compound  symmetry  system  method  remark  result  experiment
WTiO4  I-4m2  at 5 GPa  PBEsol  doubtful: the cell may not be fully relaxed  volume 10.5 Å³ per atom  -
Pt  -  -  rSCAN  -  density of states within about 0.2 eV of the Fermi level 1.780 states/eV per atom; mean Fermi velocity 4.221 10⁵ m/s  -
CeNi2Si2  I4/mmm  -  PBEsol  -  volume 15.0 Å³ per atom  volume 15.49 Å³/atom (diffraction)
ErHgSn  F-43m  -  SevenNet-0 (machine-learned potential)  -  lowest optical phonon at the zone centre (negative if imaginary) 102.0 cm⁻¹  -
Pt3Pb2TeS  R3m  -0.5% uniaxial strain along [0001]  PET-OMAD-S (machine-learned potential)  doubtful: it relaxed to a cell whose proportions differ from the given one's by over 8%  energy relative to the unstrained cell 0.074 meV/atom; uniaxial stress, positive in tension -0.192 GPa  -
Bi2Te2S  -  two-dimensional (2D) nanosheet  PBE  -  calculated band gap 0.92 eV  -
GeOHCl  Pmm2  -  SevenNet-0 (machine-learned potential)  -  volume 14.6 Å³ per atom  -
WTiCN  P-3m1  +1.5% biaxial strain in the (0001) plane  PBEsol  -  density of states at the Fermi level 0.664 states/eV per atom; energy relative to the unstrained cell 6.838 meV/atom; mean in-plane stress, positive in tension 7.228 GPa  -
spinel ZnGa2O4  Fd-3m  +3.6% uniaxial strain along [111]  PET-MAD-S 1.6 (machine-learned potential)  -  volume 10.5 Å³ per atom  -
NiAuIn2  P2/m  +1.5% biaxial strain in the (100) plane, other dimensions held  PBEsol  doubtful  energy relative to the unstrained cell 5.401 meV/atom  -
MoOS  P4/nmm  -  PBE+D3(BJ)  -  lattice constant a 3.218 Å; lattice constant c 7.802 Å; density 5.919 g/cm³; mean distance to the nearest neighbour 2.248 Å  -
SnGe2SiO8  Imm2  -  rigid-ion Morse (force field)  -  shear modulus (Hill average) 74.65 GPa; Young's modulus (Hill average) 204.6 GPa  -
Mg2SiO4  P-3m1  +1.5% biaxial strain in the (10-10) plane  PET-OMat-S+D3(BJ) (machine-learned potential)  without LO-TO splitting  top optical phonon 938 cm⁻¹  unstrained Mg2SiO4 (spinel, Fd-3m): highest zone-centre phonon 837 cm⁻¹ (powder, micro-Raman)
Sr3CrN3  P63/m  -  PBEsol  -  density of states within about 0.4 eV of the Fermi level 0.270 states/eV per atom  -
ZrPtS4  P2/m  -3% biaxial strain in the (100) plane  PET-MAD-S 1.6+D3(BJ) (machine-learned potential)  -  energy relative to the unstrained cell 16.28 meV/atom; mean in-plane stress, positive in tension -4.333 GPa  -
In2GaP2Bi  P3m1  -  LDA  -  elastic constant C33 115.0 GPa; elastic constant C44 25.94 GPa; Poisson's ratio (Hill average) 0.288; longitudinal speed of sound in a polycrystal 4.126 km/s; transverse speed of sound in a polycrystal 2.251 km/s; elastic Debye temperature 250.3 K  -
GeHf2N4  P21/m  -  PBEsol  doubtful  hole mass (harmonic mean over directions) 1.292 m_e  -
BN  -  two-dimensional (2D) nanosheet  SCAN  -  electron affinity 0.83 eV  -
ordered Si0.5Ge0.25Sn0.25  P3m1  at 2 GPa  r2SCAN  without LO-TO splitting  top optical phonon 471 cm⁻¹  -
MgSnTa2O8  Amm2  +0.5% biaxial strain in the (010) plane  PBE  -  mean electron mass 1.06 electron masses  -
Ga5AlN6  P31m  -  HSE06@PBE  -  calculated smallest direct gap 3.337 eV  -
IrRh2Al3  Cmmm  -  PW91  -  density of states within about 0.2 eV of the Fermi level 0.309 states/eV per atom  -
rutile SnO2  -  +1.2% shear strain between [001] and [100]  GW (G₀W₀@PBE)  -  calculated smallest direct gap 2.276 eV  unstrained SnO2 (P42/mnm): band gap 3.6 eV (300 K, optical)
CoTiO3  R-3  +1.5% biaxial strain in the (10-10) plane  rigid-ion Morse (force field)  -  volume 10.8 Å³ per atom  unstrained CoTiO3 (R-3): volume 10.31 Å³/atom (diffraction)